crystal; space group; system; theory; remark; result; measured
Cu2ZnI4; I-42m; +1% uniaxial strain along [100]; GFN1-xTB (tight binding); -; calculated E_g 2.90 eV; Cu2ZnI4 (I-42m): band gap 3.1 eV (film, optical absorption)
Y6ZnAg; I4/mmm; -; DFT (PBEsol); -; mean atomic volume 26.9 Å3/atom; -
SnPbAuI7; P1; -; MACE-MPA-0+D3(BJ) (machine-learned potential); -; "shear modulus (VRH average) 7.36 GPa; Hill Young's modulus E_H 18.90 GPa; highest Gamma-point phonon wavenumber of the calculated cell 173.2 1/cm; formation energy referenced to the P-1 phases of Pb2AuI7 and Sn2AuI7 -0.087 meV atom⁻¹; VRH Poisson's ratio 0.285; polycrystalline longitudinal elastic wave velocity v_l 2.000 km s⁻¹"; -
In2Al2PBi3; R3m; -; r²SCAN+D3(BJ); -; density of electronic states g(E) within roughly 0.2 eV on either side of the Fermi level 0.082 states/eV per atom; -
CsHSe3; P2_1; -; PBE0; -; calculated lowest direct bandgap 3.004 eV; -
LuScTe2BrCl; Pmm2; -3% biaxial strain in the (001) plane; DFT-LDA; -; "strain energy per atom 19.88 meV atom⁻¹; average in-plane stress (tensile positive) -3.652 GPa"; -
PbNb2GaSb2; P-4m2; -; rev-vdW-DF2; -; mean atomic volume 21.8 Å3/atom; -
ZrAgGa; C2/m; -; DFT (r2SCAN); -; "density ρ 8.077 g/cm^3; average nearest-neighbor distance ⟨d_NN⟩ 2.610 Å; a-axis lattice constant 9.998 Å; cell length b 4.047 Å; unit cell dimension c 6.807 Å; β (conventional cell) 126.6 deg"; -
MgY2Ag; P4/mmm; -; DFT (PBEsol); -; "single-crystal elastic constant C13 40.74 GPa; single-crystal elastic constant C33 68.44 GPa; single-crystal elastic constant C44 35.71 GPa; Drude plasma energy ħω_p averaged over directions 3.121 eV; ab-plane unscreened plasma frequency 3.255 eV; free-carrier plasma energy in the c direction 2.836 eV"; -
CsIrSe2; P6_3/mmc; -; optB88-vdW; -; mean atomic volume 26.2 Å3/atom; -
InGaAl2Sb4; Cm; -; DFT (r2SCAN); without LO-TO splitting; highest-frequency Γ mode without LO–TO splitting 314 1/cm; -
Be2Br3I; Cm; on the lattice of Be2Cl3I; r²SCAN+D3(BJ); -; lowest optical phonon frequency at Γ (imaginary shown as negative) 57.99 1/cm; -
wurtzite BP; P6_3mc; +3% uniaxial strain along [11-20]; hybrid DFT (HSE06); -; calculated lowest direct bandgap 3.272 eV; BP (F-43m): smallest direct gap 4.25 eV (film, photo- and electroreflectance)
Al4NAs2P; R3m; -; hybrid DFT (HSE06); -; bulk modulus B_0 92 GPa; -
GaB4P4Sb; I-4; -; DFT (r2SCAN); -; low-frequency dielectric constant 10.6; -
Nb4V2C3; P31m; -; hybrid DFT (HSE06); without LO-TO splitting; highest-frequency Γ mode without LO–TO splitting 718 1/cm; -
Ca2MgS3; P-3m1; -; vdW-DF3-opt2; without LO-TO splitting; highest-frequency Γ mode without LO–TO splitting 343 1/cm; -
Ag2In; Cmcm; -; DFT (PBEsol); -; mean atomic volume 18.3 Å3/atom; -
Mg3Cd3Zn4Sn2; I4/mmm; -; HISS; -; calculated E_g 0.00 eV; -
AuAg; R-3m; -; LDA (VWN); -; "ρλ figure of merit for basal-plane transport 8.395 10⁻¹⁶ Ω m²; ρ_0 × λ (∥ c) 9.743 10⁻¹⁶ Ω m²"; -
Sc2SbAs; P4/mmm; -; DFT-LDA; -; "density of electronic states g(E) within roughly 0.4 eV on either side of the Fermi level 0.182 states/eV per atom; formation energy referenced to the Fm-3m phases of ScSb and ScAs 63.39 meV atom⁻¹"; -
Cs2La2ZnCdTe6; Amm2; -; r²SCAN+D4; -; calculated E_g 2.07 eV; -
InCdBiCl6; P312; -; hybrid DFT (HSE06); without LO-TO splitting; highest-frequency Γ mode without LO–TO splitting 247 1/cm; -
ScRhPt2; P4/mmm; +1% uniaxial strain along [100]; PET-OMat-S (machine-learned potential); without LO-TO splitting; highest-frequency Γ mode without LO–TO splitting 233 1/cm; -